Simulation summary

compound  symmetry  system  functional  highest spin magnetic moment among all atomic sites [μ_B]  experimental value
silver chromium disulfide  R3m  (0001) plane strained biaxially by +1%  HSEsol  2.797  AgCrS2 (R3m): ordered moment = 2.66 μB (for Cr, at 1.5 K, by neutron diffraction, on a powder)
Ba2AsVO6  P4/mmm  on the lattice of Ba2SbVO6  HSE06  0.524  -